| Crystal | Space group | Case | Theory | Cell volume per atom [A^3/atom] | observed |
|---|---|---|---|---|---|
| tetragonal PbTiO3 | P4mm | - | PW91 | 13.9 | volume = 12.62 Å³/atom (298 K, diffraction) |
| hexagonal-diamond germanium | P6₃/mmc | +1.2% biaxial strain in the (0001) plane | PBEsol | 23.4 | unstrained Ge (Fd-3m): volume = 22.63 Å³/atom (diffraction) |
| anatase titanium dioxide | - | at 6 GPa | GFN1-xTB (tight binding) | 9.7 | TiO2 (I41/amd) at ambient pressure: volume = 11.17 Å³/atom (diffraction) |
| InGaSb2N4 | Pm | - | LDA | 16.1 | - |
| SnNbBa₂O₆ | P4/mmm | - | LAK | 14.7 | - |
| Ga₆InAs₇ | R3m | +0.8% biaxial strain in the (11-20) plane | PBEsol | 23.7 | - |
| SnGeSi | Pmm2 | +1.5% uniaxial strain along [001] | r2SCAN | 25.7 | - |
| Zr₂TaN₃ | I4/mmm | - | r2SCAN | 11.6 | - |
| Ni₃CoHf₂Si₄ | C222 | -0.75% biaxial strain in the (100) plane | PBE | 13.5 | - |
| copper antimony disulfide (CuSbS₂) | Pnma | - | PBEsol | 20.0 | volume = 20.70 Å³/atom (diffraction) |
| CdHgPBr | Pmm2 | +1% uniaxial strain along [010] | PBEsol | 29.2 | - |
| W3MoS3Se5 | P3m1 | -1.2% biaxial strain in the (0001) plane | PBE+D3(BJ) | 18.5 | - |